[r2SCAN+rVV10] Ca2HfNbN4 (P2/m): volume = 12.4 Å³ per atom
[DFT (r2SCAN)] Sr6S5Se (C2/m): volume = 28.1 Å³ per atom
[Hartree-Fock] CsNdS2 (P63/mmc), at 2 GPa: volume = 33.0 Å³ per atom
[DFT (r2SCAN)] Ni4In5Sn3 (P-43m): volume = 19.5 Å³ per atom
[DFT (PBEsol)] WSi2C3 (P3m1): volume = 11.1 Å³ per atom
[SevenNet-0 (machine-learned potential)] RuPtO4 (Cmmm), (001) in-plane biaxial strain of +1.2%: volume = 11.2 Å³ per atom
[DFT (PBEsol)] δ-TiN: volume = 9.3 Å³ per atom [lab value: volume 9.49 Å³/atom (diffraction)]
[rMS-RPBEl] W2GaC (R3m), -1.2% biaxial strain in the (0001) plane: volume = 13.0 Å³ per atom
[SevenNet-l3i5 (machine-learned potential)] NiPd3Ag (C2/c): volume = 15.0 Å³ per atom
[DFT (r2SCAN)] NaSbSe2 (R-3m): volume = 25.8 Å³ per atom
[DFT (PBEsol)] Na3LuI6 (R3): volume = 37.3 Å³ per atom
[BEEF-vdW] CuNiGe3O8 (Cm), (100) in-plane biaxial strain of -2.25%: volume = 10.5 Å³ per atom
[DFT (r2SCAN)] CaCdCu4O6 (Pmm2): volume = 12.0 Å³ per atom
[DFT (r2SCAN)] La6SnPbO4 (Cmmm): volume = 23.9 Å³ per atom
[hybrid DFT (HSE06)] GaAl2As3 (Immm): volume = 18.4 Å³ per atom
[DFT (r2SCAN)] MgY3C (Pm-3m): volume = 24.9 Å³ per atom
[HSE12s] Zr6IrPd (I4/mmm): volume = 20.5 Å³ per atom
[DFT (r2SCAN)] hexagonal La2O3: volume = 16.4 Å³ per atom [lab value: La2O3 (Ia-3): volume 18.62 Å³/atom (diffraction)]
[vdW-DF2] TiMo3 (P4/mmm): volume = 16.7 Å³ per atom
[rigid-ion Morse (force field)] akimotoite (MgSiO3) (R-3), +0.75% uniaxial strain along [1-100]: volume = 9.3 Å³ per atom [lab value: unstrained MgSiO3 (R-3): volume 8.75 Å³/atom (diffraction)]
[DFT (r2SCAN)] NbMo4 (Fmmm): volume = 16.1 Å³ per atom
[DFT (r2SCAN)] In3Al4P4As3 (R3m): volume = 23.7 Å³ per atom
[hybrid DFT (HSE06)] ordered AlAs0.2Sb0.8 (R3m), at 6 GPa: volume = 25.7 Å³ per atom
[PET-MAD-S 1.6 (machine-learned potential)] AgH3NBr (P2_1/m): volume = 14.4 Å³ per atom [lab value: volume 13.75 Å³/atom (100 K, diffraction)]